Computed values

Q: What does DFT (PBEsol) give for M'-type GdTaO₄ (+3% biaxial strain in the (100) plane)?
A: The net magnetization is 1.2 μ_B/atom.
Measurements on unstrained GdTaO4 (C2/c) find a saturation moment per atom of 1.147 μB (powder, saturating magnetisation at 2 K and 9 T).

Q: What does DFT (r2SCAN) give for VReS₄ [P3̄m1] (+1.5% biaxial strain in the (0001) plane)?
A: The net magnetization is 0.2 μ_B/atom.

Q: What does DFT (r2SCAN) give for Co₃Ni₄Sn₄ [P3m1]?
A: The net magnetization is 0.4 μ_B/atom.

Q: What does DFT (PBEsol) give for InFe₃O₆ [R3] (+3% biaxial strain in the (0001) plane, other dimensions held)?
A: The net magnetization is 0.5 μ_B/atom.

Q: What does DFT (PBEsol) give for Hf₂ZrCr₂N₅ [R3m]?
A: The net magnetization is 0.5 μ_B/atom.

Q: What does DFT (LDA) give for Ru₃Ir₂Co [C2/m] (-0.5% biaxial strain in the (100) plane)?
A: The net magnetization is 0.0 μ_B/atom.

Q: What does RPBE give for FeO [Fm-3m]?
A: The net magnetization is 2.0 μ_B/atom.

Task: estimate the optB88-vdW result for MnAu₂ [I4/mmm].
Answer: net magnetization 1.4 μ_B/atom
In experiments on it, the saturation moment per atom is 1.16 μB (in a saturating field, field-induced ferromagnetic state, above 20 kOe).

Q: What does DFT (PBEsol) give for L12 PtNi3 [Pm-3m]?
A: The net magnetization is 0.6 μ_B/atom.
In experiments on it, the saturation moment per atom is 0.38 μB (Cu3Au type (L1_2), ordered, annealed, ordered; extrapolated to 0 K).

Task: estimate the hybrid DFT (HSE06) result for FeScO₃ [R32] (on the lattice of FeAlO3).
Answer: net magnetization 0.2 μ_B/atom

Q: What does hybrid DFT (HSE06) give for HfVSe₄ [Pc]?
A: The net magnetization is 0.2 μ_B/atom.

Q: What does LAK give for Co₂Pd₂Mn [R3m] (+2.4% biaxial strain in the (0001) plane)?
A: The net magnetization is 1.7 μ_B/atom.

Task: estimate the DFT (LDA) result for NiCl2 [Fm-3m] (at 3 GPa).
Answer: net magnetization 0.7 μ_B/atom

Q: What does DFT (PBEsol) give for Rb₂IrF₆ [P3̄m1]?
A: The net magnetization is 0.1 μ_B/atom.

Q: What does PBE+U give for Mg₂Ta₂VO₈ [C2/c]?
A: The net magnetization is 0.0 μ_B/atom.

Task: estimate the revTPSS result for Mn4HgPb [P-6m2] (+2.4% biaxial strain in the (10-10) plane).
Answer: net magnetization 0.0 μ_B/atom

Task: estimate the PW91 result for CrVO4-type PVO4 [Cmcm] (-1.2% uniaxial strain along [100]) (remark: not the ground state).
Answer: net magnetization 0.3 μ_B/atom

Task: estimate the DFT (PBEsol) result for WVSe3Te [P3m1].
Answer: net magnetization 0.1 μ_B/atom

Q: What does DFT (PBEsol) give for 4H-SrMnO₃ [P6₃/mmc] (+2.4% uniaxial strain along [1-100]) (remark: not the ground state)?
A: The net magnetization is 0.6 μ_B/atom.

Task: estimate the DFT (PBE) result for NiFe [Fmmm] (+2% uniaxial strain along [100]).
Answer: net magnetization 1.6 μ_B/atom
Experiment gives unstrained Fe0.5Ni0.5 (alloy, Fm-3m) a saturation moment per atom of 1.56 μB (single crystal, 300 K, disordered, volume magnetization).

Q: What does DFT (PBE) give for VCrSe₂ [C2/m] (-2.4% uniaxial strain along [010])?
A: The net magnetization is 0.0 μ_B/atom.

Task: estimate the DFT (r2SCAN) result for NbZrTi₂O₈ [P4̄m2].
Answer: net magnetization 0.1 μ_B/atom

Task: estimate the DFT (PBE) result for CoNiAl₂ [Cmcm] (+2% biaxial strain in the (001) plane).
Answer: net magnetization 0.1 μ_B/atom

Q: What does LDA (VWN) give for fcc Co?
A: The net magnetization is 1.6 μ_B/atom.
Measurements on it find a saturation moment per atom of 1.7 μB (fcc, bulk phase value).

Q: What does BLYP give for Sr₂CdFeO₄ [I4/mmm]?
A: The net magnetization is 0.4 μ_B/atom.

Task: estimate the AM05 result for Ti2NbVS8 [Pmmm] (+4.5% shear strain between [010] and [100]).
Answer: net magnetization 0.0 μ_B/atom

Task: estimate the DFT (PBEsol) result for FePd [R3̄m] (-2% biaxial strain in the (0001) plane).
Answer: net magnetization 1.6 μ_B/atom
Experimentally, unstrained FePd (disordered fcc, Fm-3m) has a saturation moment per atom of 1.5 μB (298 K, atomically disordered).

Q: What does DFT (r2SCAN) give for AgZnCoF₆ [P3̄1c]?
A: The net magnetization is 0.4 μ_B/atom.

Task: estimate the DFT (PBEsol) result for HFeO₂ [Pmn2₁] (+2.4% biaxial strain in the (001) plane, other dimensions held).
Answer: net magnetization 0.2 μ_B/atom

Q: What does DFT (PBEsol) give for Mn5FeSn2 [Amm2] (on the lattice of Mn5FeGe2)?
A: The net magnetization is 1.1 μ_B/atom.

Task: estimate the DFT (PBE) result for CsVBr3 [P63/mmc] (+4.5% biaxial strain in the (10-10) plane) (remark: not the ground state).
Answer: net magnetization 0.6 μ_B/atom

Q: What does LAK give for TiCd2 [P63/mmc]?
A: The net magnetization is 0.5 μ_B/atom.